Simulation summary

- CuLi<sub>2</sub>MoNaSe<sub>4</sub> [P-42m, no. 111]: rVV10 (remark: not the ground state) largest on-site spin moment 1.406 Bohr magnetons
- AgAl3 [C2/m]: PBE DOS near E<sub>F</sub> (about ±0.2 eV) 0.350 states/eV per atom
- LiSb2 [Cmcm]: r2SCAN+D3(BJ) (remark: doubtful: it includes the strain energy of another functional's geometry) formation enthalpy -0.22 eV/atom
- BaN<sub>8</sub>Si<sub>6</sub> [Imm2, no. 44], -1% biaxial strain in the (100) plane: r2SCAN hole eff. mass (directional harmonic avg.) 1.798 mₑ, strain energy 3.153 meV/atom, average in-plane stress (σ<sub>xx</sub> + σ<sub>yy</sub>)/2 (tensile > 0) -3.960 GPa
- MgO<sub>7</sub>Zn<sub>6</sub> [C2/m, no. 12], on the lattice of CdZn6O7: LDA effective mass of electrons 0.21 mₑ
- Pt<sub>3</sub>Sb<sub>2</sub>Zn<sub>3</sub> [Pmm2, no. 25]: r2SCAN (remark: doubtful: it includes the strain energy of another functional's geometry) formation enthalpy -0.19 eV/atom
- Ga<sub>2</sub>InN<sub>3</sub> [P6<sub>3</sub>mc, no. 186], -1.5% biaxial strain in the (0001) plane: HSE06@PBE calculated E<sub>g</sub> 1.49 eV
- Pb<sub>6</sub>S<sub>3</sub>SeTe<sub>2</sub> [C2/m, no. 12], +1.6% uniaxial strain along [100]: r2SCAN calculated E<sub>g</sub> 0.73 eV
- CaO<sub>6</sub>PbTi<sub>2</sub> [I-42m, no. 121]: PBEsol (remark: doubtful) hole eff. mass (directional harmonic avg.) 1.070 mₑ
- GaAlN2 [R3m], +1.5% uniaxial strain along [11-20], other dimensions held: PBEsol calculated E<sub>g</sub> 2.53 eV
- CdO<sub>4</sub>Zn<sub>3</sub> [Cm, no. 8], -1% uniaxial strain along [100]: PET-OMAD-S+D3(BJ) (machine-learned potential) volume per atom 12.5 Å³/atom
- GaInTe<sub>3</sub> [P6<sub>3</sub>/mmc, no. 194]: r2SCAN density 5.845 g/cm^3, ⟨d<sub>NN</sub>⟩ 2.835 Å, lattice constant a 4.552 Å, unit-cell parameter c 17.96 Å, average distance from the Te site to the atoms in its nearest-neighbour shell 2.917 Å
- MoS<sub>4</sub>W [P-6m2, no. 187], +3% biaxial strain in the (0001) plane, other dimensions held: LDA calculated direct band gap 1.287 eV [lab value: unstrained Mo0.5W0.5S2 (alloy, 2H, P63/mmc): smallest direct gap = 1.94 eV (80 K, reflectance spectroscopy)]
- Ba<sub>2</sub>O<sub>6</sub>SnTi [P4/mmm, no. 123], +1% biaxial strain in the (110) plane: PBE (remark: doubtful) hole eff. mass (directional harmonic avg.) 1.177 mₑ
- Sc2YN3 [Immm]: MACE-MPA-0 (machine-learned potential) wavenumber of the lowest-lying optical phonon at the Brillouin zone centre (negative if imaginary) 178.1 cm-1
- BHfIr<sub>6</sub>Zr [P4mm, no. 99]: PBEsol DOS near E<sub>F</sub> (about ±0.2 eV) 0.395 states/eV per atom